First-principles data

According to DFT-r2SCAN, the (201) facet of triclinic La8Sc7AlO24 (lanthanum scandium aluminum oxide) (No. 2) has a surface energy of 1.22 J/m2.

At the RPBE level, the (110) facet of rock-salt tin(II) selenide (No. 225) shows an adsorption energy of CO by RPBE of -0.03 eV.

At the the study of doping limits (r²SCAN, against HSE06's band edges) level, monoclinic Zn3Mo2O9 (zinc molybdenum oxide) (No. 11) shows a p-type doping limit above the valence-band top of 1.13 eV.

According to DFT-r2SCAN, La2Pt6Sn (R-3m) (no spin) has a shear modulus of 45 GPa and a Young's modulus of 123 GPa.

At the DFT-r2SCAN level, cubic silver tetracyanoborate (No. 215) shows a shear modulus of 3 GPa and a Young's modulus of 9 GPa.

According to r²SCAN+rVV10, tetragonal intermetallic RbAgSn3 (No. 107) has a net magnetic moment of 0.00 μB/atom.

At the DFT-r2SCAN level, cubic barium thorium oxide shows an electronic permittivity by r2SCAN of 3.98.

According to DFT-r2SCAN, HfTaFe4 (P-3m1) has a shear modulus of 96 GPa and a Young's modulus of 242 GPa.

According to GW (G0W0@r²SCAN), tetragonal TlInSe2 (I4/mcm) (start: r²SCAN) has a calculated band gap of 1.55 eV. In the lab, it shows a band gap of 1.2 eV (indirect).

At the DFT-r2SCAN level, the (10-1) facet of triclinic Ge15Se8TcTe8 (No. 1) shows a surface energy of 0.22 J/m2.

According to DFT-r2SCAN, the (30-2) surface of Ti4InN (C2/m) has a surface energy of 1.90 J/m2.

At the DFT-r2SCAN level, the (0001) facet of eskolaite (chromic oxide) shows a surface energy of 1.87 J/m2.

According to DFT-r2SCAN, cubic I3La3Sb (No. 214) has a formation energy of -1.55 eV/atom.

According to DFT-r2SCAN, the point defect Vac(Mn)^{×} in tetragonal MnCoGe4 (manganese cobalt germanide) (No. 87) has a change of the net moment by a vacancy of 3.35 μB.

At the DFT-r2SCAN level, thorite (thorium orthosilicate) shows a formation energy of -3.63 eV/atom. In experiments on it, the formation enthalpy is -2118 kJ/mol (by oxide melt solution calorimetry).

At the DFT-r2SCAN level, tetragonal ordered Hf0.5Ti1.5As (No. 107) shows a formation energy of -0.95 eV/atom.

According to DD-RSH-CAM with spin-orbit coupling, GaGeO3 (P-31m) has a calculated excess of the least direct gap over the band gap by DD-RSH-CAM of 0.05 eV.

At the DFT-r2SCAN level, the (311) surface of Sc2Ir5AlB2 (P4/mbm) shows a surface energy of 2.44 J/m2.

According to DFT-r2SCAN, the point defect N(i) in MAX-phase CGaMo2 has a binding energy of one added N atom of 0.10 eV, a volume that one added N atom takes up of 4.1 Å³ and a change of the cell's net moment with one N atom added of 0.00 μB.

According to r²SCANh, monoclinic Ag3BiTe4 (silver bismuth telluride) (No. 12) has a net magnetic moment of 0.00 μB/atom.

At the r²SCAN+rVV10 level, A15 Mo3Os shows a net magnetic moment of 0.00 μB/atom.

At the r²SCAN+rVV10 level, CuHg2BSe4 (I-42m) shows an elongation of the equilibrium shape of 1, a flatness of the equilibrium shape of 1.12, a share of the equilibrium shape on its main form of face of 80 %, a mean surface energy of the equilibrium shape of 0.32 J/m², a formation energy of a 5 nm particle of -0.100 eV per atom and a sphericity of the equilibrium shape of 0.90.

According to DFT-PBEsol, hexagonal Ba3MgIr2O9 (barium magnesium iridium oxide) (No. 194) has a density of 8.03 g/cm³, an energy above competing phases of -6 meV/atom and a states at Fermi level of 0.47 per eV per atom.

According to DFT-r2SCAN, BaAuSb (P63/mmc) has a shear modulus of 29 GPa and a Young's modulus of 74 GPa.